Crystal; Space group; System; experiment; Method; Remark; Result
HfN; P6_3/mmc, No. 194; -3% biaxial strain in the (0001) plane; unstrained HfN (Fm-3m): volume 11.53 Å³/atom (diffraction); PET-MAD-S 1.6 (machine-learned potential); -; volume 10.9 Å³ per atom
spinel Ni2GeO4; -; -; -; rigid-ion Morse (force field); -; volume 10.1 Å³ per atom
ZrSnSe4; -; 2D form, +1.6% biaxial strain in its plane; -; PBE+SOC; -; computed band gap 0.00 eV
NbWS4; P-6m2, No. 187; -1% biaxial strain in the (0001) plane; -; GFN1-xTB (tight binding); without LO-TO splitting; highest zone-center phonon 440 cm⁻¹
tetragonal BaTiO3; P4mm; -1% biaxial strain in the (100) plane; unstrained BaTiO3 (P4mm): electronic permittivity 5.8 (square of refractive index), refractive index 2.4 (average index); PBEsol; -; "lowest optical phonon at the zone centre (negative if imaginary) -162.2 cm⁻¹; mean electronic relative permittivity 6.320; long-wavelength refractive index (mean over directions) 2.514"
SrSn3O4; Cm, No. 8; -; -; r2SCAN+rVV10; doubtful; hole mass (harmonic mean over directions) 1.208 m_e
Ga3Al3NP5; Pmm2, No. 25; -; -; LDA; -; formation energy -0.47 eV per atom
Sn2ZnO3; P4/nmm, No. 129; at 2 GPa; -; PBE+D3(BJ); -; volume 16.4 Å³ per atom